First-principles data

Formula; Symmetry; Theory; Result; experimental value
BeSiAsP; Cc; DFT-HSE06; calculated minimum direct band gap 1.69 eV; -
CdAl₄As₄S; R3m; r²SCANh; "calculated minimum direct band gap 2.57 eV; calculated band gap with SOC 2.31 eV; volumetric mass density 3.96 g cm⁻³; E_compound − E_competing phases -12 meV atom⁻¹"; -
SiP₂O₇ (silicon pyrophosphate); P6₃/m; DFT-HSE06; calculated minimum direct band gap 8.30 eV; -
double perovskite tricalcium tungstate; -; HSEsol; "calculated minimum direct band gap 4.96 eV; volumetric mass density 5.30 g cm⁻³; E_compound − E_competing phases 14 meV atom⁻¹"; -
Y₃Sn₆N₁₁; P4bm; DFT-HSE06; calculated minimum direct band gap 2.06 eV; -
Li₂CdGeS₄; Pmn2₁; DFT-HSE06; "calculated minimum direct band gap 3.46 eV; calculated band gap with SOC 3.44 eV"; optical gap = 3.15 eV (powder, direct, diffuse reflectance), band gap = 3.15 eV
Ba₂Lu₂O₅; Ima2; DFT-HSE06; "calculated minimum direct band gap 3.80 eV; calculated band gap with SOC 3.75 eV"; -
KCaCl3; Cmcm; DFT-HSE06; calculated minimum direct band gap 6.84 eV; -
Ca2AlO3I; P4/nmm; DFT-HSE06; calculated minimum direct band gap 4.38 eV; -
Ge₃As₂Se₆; R-3m; DFT-HSE06; calculated minimum direct band gap 0.59 eV; -
CuHg₂AlTe₄; Pmn2₁; r²SCAN+rVV10; calculated minimum direct band gap 0.52 eV; -
MgTe (magnesium telluride); F-43m; DFT-HSE06; calculated minimum direct band gap 3.32 eV; band gap = 3.6 eV